NiSi [Pmmn] was studied in DFT-PBEsol, where its longest Ni–X distance (X = first-shell neighbor) equals 2.369 Å. GeBi$_2$Sb$_2$Te$_7$ [P3m1] was studied in optB88-vdW, where its volume per atom equals 34.5 Å^3/atom. Within PET-MAD-S 1.6 (machine-learned potential), Hf$_3$ZrO$_8$ [Pmm2] (+1.6% (100) biaxial strain, out-of-plane dimension fixed) is found to have a strain energy per atom of 7.348 meV/atom and a mean in-plane stress (negative in compression) of 6.160 GPa. cubic HfO$_2$ was studied in hybrid DFT (HSE06), where its calculated lowest direct band-gap energy E$_{dir}$ equals 5.463 eV. Measurements on HfO2 (phase not stated) find a smallest direct gap of 5.9 eV. CoPtCu [P3m1] (+3% isotropic strain within the (0001) plane) was studied in PET-OMat-S (machine-learned potential), where its strain energy per atom equals 25.06 meV/atom and its mean in-plane stress (negative in compression) equals 9.438 GPa. Within DFT-PBE, ferroelectric orthorhombic ZrO$_2$ (+2% isotropic strain within the (100) plane) is found to have a longest O–X distance (X = first-shell neighbor) of 2.319 Å and a strain component in the direction normal to (100) of -1.327 %. Within DFT (LDA), PdAl$_2$Sn$_2$ [P$\bar{3}$m1] is found to have a D(E) averaged from about 0.2 eV below to about 0.2 eV above E$_F$ of 0.419 states/eV per atom. Within GFN1-xTB (tight binding), GeSi9 [R3m] (remark: without LO-TO splitting) is found to have an ω$_{max}$(Γ) of 444 cm⁻¹. Hf$_3$NbO$_8$ [P$\bar{4}$m2] was studied in MACE-MPA-0 (machine-learned potential), where its enthalpy of formation equals -3.40 eV atom⁻¹. Within LDA (VWN), SnNiPF [P4/mmm] is found to have a magnetization M of 0.18 μ_B/atom. Al$_2$AsSb [Cm] (-0.8% isotropic strain within the (100) plane) was studied in DFT-PBEsol, where its a equals 21.84 Å, its b-axis lattice constant equals 4.159 Å, its lattice parameter c equals 7.195 Å, its crystallographic density D$_x$ equals 4.045 g cm⁻³, its average nearest-neighbor distance equals 2.520 Å and its minimum distance from Sb to its nearest neighbors equals 2.593 Å. Within EAM (force field), Co$_3$Au [Pm$\bar{3}$m] is found to have a bulk modulus B$_0$ of 174 GPa. Within DFT (LDA), Ga$_5$Sb$_4$Bi [Cm] is found to have an enthalpy of formation of -0.11 eV atom⁻¹. Within RPBE, HfSSe [P3m1] is found to have a calculated lowest direct band-gap energy E$_{dir}$ of 1.627 eV. An ultrathin sheet of PbCdBr$_4$ was studied in hybrid DFT (HSE06), where its calculated lowest direct band-gap energy E$_{dir}$ equals 4.577 eV. Ni3Fe [Fm-3m] was studied in DFT-PBE, where its average Fermi velocity equals 2.473 10⁵ m/s, its highest spin moment of any atom equals 2.879 μB and its energy difference ΔE with respect to the Pm$\bar{3}$m phase equals 114.8 meV/atom. Experimentally, Ni3Fe (Pm-3m) has an ordered moment of 3 μB (for Fe, ordered alloy, approximate value, neutron scattering). Within PBE+D3, cubic GaAs (+1% isotropic strain within the (110) plane) (remark: without LO-TO splitting) is found to have an ω$_{max}$(Γ) of 258 cm⁻¹. When unstrained GaAs (F-43m) is measured, the highest zone-centre phonon is 268.2 cm⁻¹ (far-infrared ellipsometry). Rb2MnF6 [Fm-3m] (+0.8% biaxial strain in the (111) plane) was studied in PET-OMat-S+D3(BJ) (machine-learned potential), where its volume per atom equals 17.7 Å^3/atom. In the lab, unstrained Rb2MnF6 (Fm-3m) shows a volume of 16.64 Å³/atom (diffraction). Within DFT-PBEsol, HfTa$_4$W$_2$C$_7$ [R3m] (+1.5% isotropic strain within the (0001) plane) is found to have a D(E) averaged from about 0.4 eV below to about 0.4 eV above E$_F$ of 0.345 states/eV per atom, a strain energy per atom of 8.674 meV/atom and a mean in-plane stress (negative in compression) of 8.629 GPa. ZrN [P63/mmc] was studied in DFT (r2SCAN) (remark: without LO-TO splitting), where its ω$_{max}$(Γ) equals 626 cm⁻¹. TaNb$_3$Co$_8$ [P$\bar{4}$m2] (-1% isotropic strain within the (001) plane) was studied in DFT-PBE, where its volume per atom equals 12.6 Å^3/atom. Within DFT-PBE, TaScS$_2$ [P$\bar{6}$m2] is found to have a volume per atom of 20.1 Å^3/atom. Within DFT (LDA), Nb$_8$C$_3$N$_5$ [Amm2] (+2.25% axial strain in the [010] direction) is found to have a calculated band gap of 0.00 eV. Within DFT-PBEsol, CsCl-type LiAg [Pm-3m] (remark: without LO-TO splitting) is found to have an ω$_{max}$(Γ) of 340 cm⁻¹. Within DFT (r2SCAN), SnGeSi$_2$O$_8$ [P1] (+0.75% axial strain in the [001] direction) is found to have an a of 5.076 Å, a b-axis lattice constant of 6.930 Å, a lattice parameter c of 7.033 Å, a crystallographic density D$_x$ of 2.909 g cm⁻³, an average nearest-neighbor distance of 1.674 Å and a minimum distance from O to its nearest neighbors of 1.611 Å. SiC$_3$ [Imm2] (+3% axial strain in the [100] direction) was studied in Tersoff (force field) (remark: doubtful: it relaxed to a cell whose proportions differ from the given one's by over 8%), where its volume per atom equals 8.6 Å^3/atom. Pb2SnCd2Se5 [R3m] was studied in PET-MAD-S 1.6 (machine-learned potential), where its C$_{44}$ equals 26.77 GPa. HfTi$_4$C$_2$N$_3$ [Imm2] was studied in GFN1-xTB (tight binding), where its volume per atom equals 9.8 Å^3/atom. CuAu-ordered GaInP$_2$ [P$\bar{4}$m2] was studied in PET-OMAD-S (machine-learned potential), where its C$_{44}$ equals 45.26 GPa, its isotropic Poisson ratio (VRH) equals 0.290, its H$_V$ (empirical estimate) equals 5.215 GPa, its v$_L$ (polycrystal) equals 5.087 km/s, its transverse sound velocity v$_t$ of the polycrystalline aggregate equals 2.766 km/s and its Debye characteristic temperature from elastic data equals 324.6 K. Within DFT-PBE, LuBi$_2$FeO$_6$ [R3] is found to have a crystallographic density D$_x$ of 8.719 g cm⁻³, an average nearest-neighbor distance of 2.113 Å, an a of 5.792 Å, a lattice parameter c of 14.64 Å and a mean distance d$_{avg}$ of the 6 nearest atoms from the Lu site of 2.217 Å. Within GW (G₀W₀@PBE), GaAl$_2$As$_3$ [P3m1] is found to have a calculated band gap of 1.45 eV. Within LAK, rock-salt InN [Fm-3m] (remark: without LO-TO splitting) is found to have an ω$_{max}$(Γ) of 255 cm⁻¹. As measured, InN (F-43m) has a highest zone-centre phonon of 457 cm⁻¹ (film, Raman scattering).